First-principles data

- Ge₂AsS₂ (No. 12), (101) face: r2SCAN+D4 (remark: perhaps lowered by a distortion) surface formation energy 0.14 J/m^2
- AlCoMn (No. 107): r²SCAN calculated density 6.06 g cm⁻³, energy relative to competing phases 29 meV/atom, cohesion energy 4.21 eV/atom, Fermi-level density of states 0.18 per eV per atom
- RhNi₁₅Si₈O₃₂ (No. 2): HSE06 calculated band gap 2.61 eV
- SnRb₂O₂ (No. 2): HSE06 calculated band gap 2.26 eV
- ZrTl₄S₄ (No. 2): r2SCAN+rVV10 volume 26.3 Å³/atom; vs lab value: volume 26.31 Å³/atom (296 K, diffraction)
- ZnAlSbTe (Pmm2), (102) surface: r²SCAN (remark: may be polar) surface formation energy 0.56 J/m^2
- gittinsite (ZrCaSi₂O₇): HSE06 calculated band gap 6.64 eV
- ZnCd₂O₃ (No. 36), carriers: electrons: HSE06 minimum eigenvalue of the electron effective mass tensor at the HSE06 level 0.19 m_e, largest principal electron effective mass (HSE06) 0.21 m_e, assured electron density-of-states effective mass (HSE06) 0.19 m_e, Nv*K* (electrons, HSE06) 0.9, assured electron Fermi-surface complexity factor Nv*K* at the HSE06 level 0.9, smallest HSE06 direct gap between the first and second conduction bands near the band edge (up to 5 eV) 4.41 eV
- Th₂CeB₆C₃ (No. 166): r²SCAN calculated density 7.89 g cm⁻³, energy relative to competing phases 3 meV/atom, cohesion energy 6.91 eV/atom, Fermi-level density of states 0.35 per eV per atom
- Ti3SnO8 (P2): r2SCAN, of the electrons alone, at long wavelengths optical anisotropy Δn 0.170, optical refractive index 2.424
- Bi₄O₇ (No. 2): HSE06+D3 calculated band gap 2.37 eV; vs lab value: band gap 1.82 eV (powder, UV-vis diffuse reflectance)
- AlYGeO₅ (No. 55): r²SCAN ionisation energy of a hydrogen-like donor 60.1 meV, effective Bohr radius of a hydrogenic donor 10.9 Å, static permittivity εs in the screened Coulomb potential of a point charge 10.9
- KCs₂SbBr₆ (No. 225): r2SCAN+rVV10 G 7 GPa, Young's modulus E 18 GPa
- CuAsTe (Pnma), (201) surface: PBEsol (remark: perhaps lowered by a distortion) surface formation energy 0.39 J/m^2
- Zr₂Y₂N₃ (No. 166): r²SCAN E_form -1.61 eV/atom
- Na2Mg5InSn2 (I4/mmm): r²SCAN G 14 GPa, Young's modulus E 37 GPa
- BaBePO₄F (No. 9): r2SCAN's bands and phonons, by Fröhlich's formula Fröhlich polaron coupling constant for the carrier type with stronger coupling, using phonons from r2SCAN 16.7
- RuZr₂ (No. 123): r2SCAN, harmonic min. optical phonon freq. at Γ (DFT-r2SCAN, neg. if imag.) 80 1/cm, maximum Γ-point phonon frequency ω_max (r²SCAN, no non-analytic term correction) 250 1/cm, softest cell-doubling zone-boundary phonon in r2SCAN (imaginary frequencies given as negative) 43 1/cm, frequency of the leading phonon instability in r²SCAN (negative, 0 if no mode is unstable) 0 1/cm, upper limit of the r2SCAN phonon spectrum 255 1/cm, avg. phonon freq. (DFT, r2SCAN) 157 1/cm
- sulvanite-type copper tantalum selenide: HSE06 calculated smallest direct band-gap energy Eg,dir 3.03 eV
- tetragonal ZrOS (P4/nmm): HSE06+D3 calculated smallest direct band-gap energy Eg,dir 1.47 eV, calculated band gap with SOC 1.41 eV, calculated density 5.86 g cm⁻³, energy relative to competing phases -100 meV/atom; vs lab value: ZrOS (phase not stated): density 4.87 g/cm³
- Ti₅Mn₃Li₄O₁₆ (No. 4): r2SCAN+U E_form -2.81 eV/atom
- Ru₂CaB₂ (No. 139), F interstitial: r²SCAN single-atom fluorine binding energy in the host 3.45 eV, volume occupied by a single inserted F atom 7.5 Å^3, change in total magnetization of the cell upon insertion of one F atom 0.00 Bohr magnetons
- InPdTh (No. 189): r²SCAN net spin moment 0.00 μB/atom
- Ni₂CaGe₂ (No. 139), (103) face, no spin: r²SCAN vacuum work function 3.95 eV